First-principles data

With r2SCAN meta-GGA, we obtain for AgNi₂AlO₄ (space group I4̄2m) (same cell size and shape as AgZn₂AlO₄) a maximum atom-resolved spin moment of 1.598 μ_B.
Calculations on Na₂NiO₂ (space group R3̄m) with HISS (remark: doubtful: it relaxed to a cell whose proportions differ from the given one's by over 8%) yield a maximum atom-resolved spin moment of 1.764 μ_B.
Calculations on VClBr₃ (space group Pmn2₁) (4 GPa) with LDA+U yield a maximum atom-resolved spin moment of 1.070 μ_B.
With r²SCAN+SOC, we obtain for Cs₂MoOF₅ (space group I4mm) (biaxially strained by -3.6% in the (001) plane) a maximum atom-resolved spin moment of 0.886 μ_B and a maximum absolute local orbital moment of 0.046 μ_B.
With r²SCAN0, we obtain for InGaAlVAs₄ (space group Pm) a maximum atom-resolved spin moment of 2.006 μ_B.
With SCAN, we obtain for NiSiO₃ (space group R3̄) (-0.75% [0001] uniaxial strain) a maximum atom-resolved spin moment of 1.685 μ_B.
With PBEsol+SOC, we obtain for LaFeO₃ (space group Imma) a maximum atom-resolved spin moment of 2.558 μ_B and a maximum absolute local orbital moment of 0.059 μ_B. Experiment gives LaFeO3 (orthorhombic perovskite, Pnma) an ordered moment of 3.9 μB (for Fe).
With LAK, we obtain for rhombohedral BiFeO3 (space group R3c) a maximum atom-resolved spin moment of 4.021 μ_B. When it is measured, the ordered moment is 3.9 μB (for Fe, give or take 0.2, including the spin that spreads onto neighbouring oxygen, at 5 K, by inelastic neutron scattering, on a single crystal).
Calculations on LiSrCuF6 (space group P312) with HISS yield a maximum atom-resolved spin moment of 1.367 μ_B.
With HSE06 hybrid DFT, we obtain for Sr₂CrNbO₆ (space group C2/m) (2 GPa) (remark: not the ground state) a maximum atom-resolved spin moment of 2.545 μ_B.
Calculations on VSnS₂Se₂ (space group P3̄m1) with HSEsol yield a maximum atom-resolved spin moment of 1.414 μ_B.
Calculations on Tl₂NiBr₅ (space group I4mm) with r2SCAN meta-GGA yield a maximum atom-resolved spin moment of 0.919 μ_B.
Calculations on Rb2MoOBr5 (space group I4mm) (on the lattice of Cs2MoOBr5) with DFT-LDA yield a maximum atom-resolved spin moment of 0.810 μ_B.
With HLE17, we obtain for CrAlSe₃ (space group Cmc2₁) a maximum atom-resolved spin moment of 3.538 μ_B.
With r2SCAN meta-GGA, we obtain for MnCoF₆ (space group R3̄) (remark: not the ground state) a maximum atom-resolved spin moment of 2.667 μ_B.
Calculations on NiPtF6 (space group R-3) with optB86b-vdW yield a maximum atom-resolved spin moment of 1.610 μ_B.
Calculations on MnGe₂SeTe₂ (space group P3m1) with HSE06 hybrid DFT (remark: not the ground state) yield a maximum atom-resolved spin moment of 4.591 μ_B.
With AM05, we obtain for A15 V₃Ga (space group Pm3̄n) (same cell size and shape as V₃Al) (remark: doubtful) a maximum atom-resolved spin moment of 0.118 μ_B.
With HSE06 hybrid DFT, we obtain for Ni₂SiO₄ spinel (biaxially strained by +0.8% in the (110) plane) a maximum atom-resolved spin moment of 1.744 μ_B, a total energy per atom referenced to zero strain of 1.458 meV per atom and an average of the two in-plane principal stresses (tension taken as positive) of 3.118 GPa. In the lab, Ni2SiO4 (Pnma) shows an ordered moment of 2.08 μB (for Ni, the larger of two sites' moments, at 2 K, by neutron diffraction, on a powder).
Calculations on RbCrS₂ (space group R3m) (biaxially strained by +2% in the (101̄0) plane) with MS-PBEl yield a maximum atom-resolved spin moment of 3.068 μ_B, a total energy per atom referenced to zero strain of 5.971 meV per atom and an average of the two in-plane principal stresses (tension taken as positive) of 2.187 GPa.
With r²SCAN+rVV10, we obtain for Ca2MnI6 (space group P-31m) a maximum atom-resolved spin moment of 4.656 μ_B.
Calculations on PuCl₃ (space group P6₃/m) (under biaxial strain of +4.5% in the (0001) plane, other dimensions fixed) with HSE06 hybrid DFT yield a maximum atom-resolved spin moment of 4.796 μ_B.
With r2SCAN meta-GGA, we obtain for CaMo₂O₄ (space group I4₁/amd) (+2.4% [100] uniaxial strain) a maximum atom-resolved spin moment of 1.681 μ_B, a total energy per atom referenced to zero strain of 5.893 meV per atom and a uniaxial tensile stress (negative in compression) of 6.568 GPa.
With HSE06 hybrid DFT, we obtain for CoC2N2S2 (space group C2/m) (at 0.5 GPa) a maximum atom-resolved spin moment of 2.571 μ_B. When CoC2N2S2 (C2/m) at ambient pressure is measured, the ordered moment is 3.018 μB (for Co, 1.5 K, powder neutron diffraction).